Computed values

dolomite-type SrSn(BO3)2 (R-3) | DFT-r2SCAN | crystal density: 4.51 g/cm³ | energy above the convex hull of competing phases: -17 meV/atom | cohesive energy: 6.07 eV atom⁻¹
L12 Pt3Cu | DFT-r2SCAN | volume: 14.4 Å^3/atom
FeSi-type ruthenium monosilicide (P2_13) | r2SCAN, harmonic | r2SCAN frequency of the lowest optical mode at Γ (negative values denote imaginary frequencies): 166 cm⁻¹ | largest vibrational wavenumber at the Brillouin-zone centre (r2SCAN, LO shift omitted): 446 cm⁻¹ | lowest r2SCAN phonon frequency at zone-boundary points q = G/2 (negative if imaginary): 119 cm⁻¹ | frequency of the leading phonon instability in r²SCAN (negative, 0 if no mode is unstable): 0 cm⁻¹ | highest r2SCAN phonon frequency: 480 cm⁻¹ | average phonon frequency (r2SCAN): 271 cm⁻¹
tetragonal Ag2MgGeTe4 (I-42m) | a fit to the RPA's screening (on r2SCAN's bands) | screening parameter: 1.13 Å⁻¹
SmCuPb (P63mc), (10-12) surface | BEEF-vdW, on RPBE's structures | BEEF-vdW-computed energy of adsorption for OH: -2.00 eV | ΔE_ads of Cl* (DFT, BEEF-vdW): -2.70 eV | BEEF-vdW adsorption energy difference E_ads(Cl) − E_ads(OH): -0.70 eV
Sr2PbO4-type cadmium stannate | r2SCAN+rVV10 | hole polaron level depth (ε_pol − E_VBM): 0.52 eV | self-trapped hole (STH) binding energy: 0.14 eV
rhombohedral Sc-Ru-Zn compound Sc2RuZn3 (R-3m) | DFT-r2SCAN | volume: 16.2 Å^3/atom
tetragonal Cu4ZrTe4 (copper zirconium telluride) (I-42m), (105) face | r2SCAN+rVV10 | surface formation energy: 0.62 J m-2
monoclinic Li4C3 (lithium carbide) (C2/m) | DFT-r2SCAN | rigidity modulus: 43 GPa | E-modulus: 104 GPa
kesterite Cu2CdSnSe4 (I-4) | r2SCAN+rVV10 | average surface energy of the equilibrium crystal shape: 0.56 J m-2 | area fraction of the dominant facet family in the Wulff shape: 40 % | flatness of the Wulff polyhedron: 1 | elongation of the equilibrium crystal shape: 1.14 | sphericity of the Wulff shape: 0.95 | energy of formation of a 5 nm nanocrystal: -0.324 eV atom⁻¹
orthorhombic KCdI3 (potassium cadmium iodide) (Pnma), ion: Mn2+ | a hybrid's calculation of manganese's light (HSE06 ΔSCF on r2SCAN+U's structure, scaled to measurement) | photon energy of Mn(II) emission: 1.901 eV
Mo3Pt2N (P4132), neutral N vacancy | DFT-r2SCAN | change in total supercell magnetisation on introducing a vacancy: 0.00 μ_B
tetragonal AgMg2InTe4 (silver magnesium indium telluride) (I-42m) | the study of doping limits (r2SCAN, against HSE06's band edges) | CBM energy minus n-type Fermi-level pinning energy: 0.44 eV | p-type Fermi-level pinning energy above the valence-band maximum: 0.58 eV | lower of the n-type and p-type doping limits: 0.44 eV
MgCdSe2 (P-4m2) | r2SCAN+rVV10 (remark: no self-trapped carrier was found) | self-trapped hole (STH) binding energy: 0.00 eV
tetragonal Li-Y-Zn compound LiY4Zn3 (I4/mmm) | DFT-r2SCAN | volume: 23.2 Å^3/atom
Zr3TlC (Pm-3m) | DFT-r2SCAN | average surface energy of the equilibrium crystal shape: 1.80 J m-2 | area fraction of the dominant facet family in the Wulff shape: 54 % | flatness of the Wulff polyhedron: 1 | elongation of the equilibrium crystal shape: 1 | sphericity of the Wulff shape: 0.94 | energy of formation of a 5 nm nanocrystal: -0.260 eV atom⁻¹
orthorhombic Zr3Rh4Si4 (zirconium rhodium silicide) (Immm) | DFT-r2SCAN | theoretical band gap: 0.00 eV
monoclinic Co2Ta4Se13 (cobalt tantalum selenide) (C2/m) | r2SCAN+rVV10 | crystal density: 7.46 g/cm³ | energy above the convex hull of competing phases: 50 meV/atom | cohesive energy: 4.81 eV atom⁻¹ | total density of states (TDOS) at E_F: 0.08 per eV per atom
Lu2GeTe (I41/amd), (101) surface | r2SCAN+rVV10 | surface formation energy: 0.92 J m-2
monoclinic Cu2ZnSnTe2Se2 (C2) | r2SCANh | theoretical band gap: 0.60 eV
Nb3Ir (Pm-3n), (111) surface | r2SCAN+rVV10 | E_vac − E_F: 3.91 eV
CdZnGe2P4 (I-4), (110) surface | DFT-r2SCAN | surface formation energy: 0.79 J m-2
hexagonal HfTaAlC (hafnium tantalum aluminum carbide) (P-6m2) | DFT-r2SCAN | crystal density: 10.85 g/cm³ | energy above the convex hull of competing phases: 33 meV/atom | cohesive energy: 7.07 eV atom⁻¹ | total density of states (TDOS) at E_F: 0.33 per eV per atom
YbHf2Zr2N4 (C2/m) | DFT-r2SCAN | volume: 13.5 Å^3/atom
triclinic Ga7Ti8RuF48 (gallium titanium ruthenium fluoride) (P-1) | DFT-HSE06 | volume: 13.7 Å^3/atom
tetragonal K3O(NO2) (I4cm) | DFT-HSE06 | theoretical band gap: 1.31 eV
ReTe2 (P-1) | r2SCAN+rVV10 | formation energy from the elements: -0.11 eV atom⁻¹
calcite lutetium borate | an estimate of Ce³⁺'s light (PBEsol ΔSCF and a learned potential's force constants) | estimated ΔE_Stokes(Ce³⁺): 0.13 eV | estimated FWHM of each of the two Ce³⁺ emission bands at 300 K: 159 meV
YBiO3 (R3c) | r2SCAN+rVV10 | theoretical band gap: 3.51 eV [measured: YBiO3 (defective fluorite-type cubic, Fm-3m): smallest direct gap 3.6 eV (film, spectroscopic ellipsometry and optical transmission)]
monoclinic Pb23Sn8VTe32 (lead tin vanadium telluride) (Cm) | r2SCAN+rVV10 | bulk modulus K: 39 GPa
Hf3ZrN2 (Amm2) | DFT-r2SCAN | formation energy from the elements: -1.36 eV atom⁻¹
trigonal Ag18NiN6Se5O18(10-12) surface (P3), treated as non-magnetic | DFT-r2SCAN (remark: may be polar) | surface formation energy: 0.58 J m-2